When Pb2RbBr5 (space group I4/mcm) (structure relaxed with r2SCAN+rVV10) is calculated with HISS, the calculated Eg is 4.13 eV. When it is measured, the optical gap is 3.36 eV (tetragonal (NH4)Pb2Br5 type, powder, 300 K, diffuse reflectance UV-Vis).
We ran PBEsol with ACBN0's U's on sodium hexatitanate (space group C2/m) (based on the r2SCAN crystal structure) and found that its calculated Eg is 4.27 eV. As measured, it has a band gap of 3.5 eV (powder).
We ran AM05 on B1 strontium oxide and found that its elastic modulus C33 is 173 GPa, its elastic modulus C44 is 55.0 GPa and its elastic modulus C66 is 55.0 GPa. Experiment gives it a C44 of 56 GPa (single crystal, single-crystal ultrasonics).
We ran r2SCAN+rVV10, corrected for spin-orbit coupling on rock-salt PbTe (space group Fm-3m) and found that its E_form is -0.39 eV per atom. As measured, PbTe (Fm-3m) has a formation enthalpy of -70.7 kJ/mol (298 K).
When tetravanadium heptoxide (space group P-1) is calculated with vdW-DF3-opt2, the V/N is 10.0 Å³ per atom. When it is measured, the volume is 10.04 Å³/atom (diffraction).
When Ga3Rh (space group P4_2/mnm) is calculated with rVV10, the V/N is 18.5 Å³ per atom. Experiment gives Ga3Rh (Cmc21) a volume of 15.56 Å³/atom (diffraction).
When cubic elpasolite MnKCs2F6 is calculated with HSEsol, the calculated smallest direct gap is 3.65 eV.
We ran revTPSS on wolframite-type magnesium tungstate and found that its V/N is 11.0 Å³ per atom. Experimentally, it has a volume of 10.98 Å³/atom (diffraction).
When rhodium (space group Fm-3m) is calculated with HSEsol, the Debye temperature is 534 K. In experiments on Rh (Fm-3m), the Debye temperature is 478 K (from elastic constants).
We ran r2SCAN+D3 on mullite-type Fe4Bi2O9 (remark: D3 may have made this false) and found that its unit cell dimension a is 7.958 Å, its lattice parameter b is 8.421 Å and its lattice constant c is 5.988 Å. Experimentally, it has a = 7.975, b = 8.441, c = 6.004 Å (orthorhombic Pbam, 200 K, neutron powder diffraction, on the paper's own axes).
We ran rev-vdW-DF2 on V2CAs (space group P63/mmc) and found that its net magnetic moment μ is 0.00 μ_B/atom.
When blue gold (In2Au) is calculated with PBE0, the V/N is 23.6 Å³ per atom. In the lab, it shows a volume of 22.91 Å³/atom (diffraction).
When monoclinic copper(II) fluoride is calculated with LAK, the V/N is 11.7 Å³ per atom. Measurements on it find a volume of 11.57 Å³/atom (diffraction).
When gahnite (zinc aluminate) (based on the r2SCAN crystal structure) is calculated with G₀W₀@r2SCAN, the calculated Eg is 7.21 eV.
We ran B3LYP on scheelite-type calcium molybdate (space group I4_1/a) and found that its NAC-corrected ω_max at Γ is 922 cm^-1.
We ran RPBE on beta-silver iodide and found that its V/N is 39.2 Å³ per atom. In the lab, it shows a volume of 34.03 Å³/atom (diffraction).